DFT results

Zr5O2N [C2/c] | DFT (LDA) | density 7.28 g/cm³ | energy above competing phases 48 meV/atom | states at Fermi level 0.45 per eV per atom
NiRhGe$_{2}$ [P2$_{1}$/m] | DFT (r2SCAN) | adsorption energy of F by r2SCAN -0.845 eV
MnSnTeO$_{6}$ [P321], (01$\bar{1}$1) slab | DFT (r2SCAN) | surface energy 0.98 J/m²
Mg$_{2}$InN [P6$_{3}$/mmc] | hybrid DFT (HSE06) | density 4.31 g/cm³ | energy above competing phases 51 meV/atom
BaMgP$_{2}$O$_{7}$ [P2$_{1}$/c] | an estimate of Ce³⁺'s light (PBEsol ΔSCF and a learned potential's force constants) | estimated Stokes shift of Ce³⁺ 0.23 eV | estimated width of each of Ce³⁺'s two emission bands at 300 K 192 meV
Sr$_{3}$Au$_{4}$Al$_{4}$ [I$\bar{4}$3m], (100) slab | DFT (r2SCAN) | surface energy 0.98 J/m²
Ti$_{24}$Mo$_{8}$C$_{24}$N [Pmm2], ISPIN = 1 | DFT (r2SCAN) | volume 11.1 Å³ per atom
CaBeO$_{2}$ [P3$_{1}$21] | DFT (r2SCAN) | density 3.21 g/cm³ | energy above competing phases 33 meV/atom | cohesive energy 5.96 eV/atom
Mg$_{4}$GeN$_{4}$ [P$\bar{1}$] | hybrid DFT (HSE06) | formation energy -0.69 eV per atom
CuIn3Sb2Te2 [Cmm2] | r2SCAN+rVV10 | computed band gap 0.20 eV
Sn$_{5}$O$_{6}$ [P2$_{1}$/c], (90$\bar{2}$) slab | r2SCAN+rVV10 | surface energy 0.70 J/m²
Hf3N [R-3c], (11-23) surface | DFT (r2SCAN) (remark: on (11−23), nearest to Hf) | barrier to splitting adsorbed H2O in r2SCAN 0.06 eV
Mg$_{5}$CdO$_{6}$ [C2/m] | DFT (r2SCAN) | density 4.59 g/cm³ | energy above competing phases 57 meV/atom | cohesive energy 4.86 eV/atom
ThRu$_{3}$Si$_{2}$ [P6/mmm] | r2SCAN+rVV10 | magnetic moment 0.00 μB per atom
Cu$_{16}$InGa$_{15}$Te$_{16}$S$_{16}$ [P1] | HSEsol | magnetic moment 0.00 μB per atom
PdSeO$_{3}$ [P2$_{1}$/m] | DFT (r2SCAN) | density-of-states mass of the electrons 5.76 mₑ | density-of-states mass of the holes 2.85 mₑ | electrons' least distance to the next band, among the states near their edge 0.00 eV | electron mass in the lightest direction 1.11 mₑ | electron mass in the heaviest direction 9.19 mₑ | distance from the electrons' edge to the other spin's 0.00 eV
GaZr$_{4}$N$_{3}$ [P6$_{3}$/mmc] | r2SCAN+rVV10 | bulk modulus 198 GPa
Zr$_{6}$Rh$_{7}$Ga$_{16}$ [Fm$\bar{3}$m] | DFT (PBEsol) | density 8.63 g/cm³ | energy above competing phases 34 meV/atom | states at Fermi level 0.65 per eV per atom
Fe$_{2}$Zn [P$\bar{3}$m1] | DFT (r2SCAN) | density 8.12 g/cm³ | energy above competing phases 46 meV/atom | cohesive energy 3.56 eV/atom | states at Fermi level 0.52 per eV per atom
MgCdSeS [Pca21], ion: Mn2+, site: Cd | r2SCAN+U, scaled to measurement | energy of Mn²⁺'s emission from r2SCAN+U 2.293 eV
WMo7 [R-3m], (10-14) surface | DFT (r2SCAN) | surface energy 3.21 J/m²
BaIr$_{2}$In$_{9}$ [P6/mmm] | r2SCAN+rVV10 | shear modulus 37 GPa | Young's modulus 95 GPa
Ag₂HgSnSeS₃ [Cm] | r2SCAN+rVV10 | computed band gap 0.19 eV
Ag2CuPS4 [I-4], (110) surface | DFT (r2SCAN) | surface energy 0.41 J/m²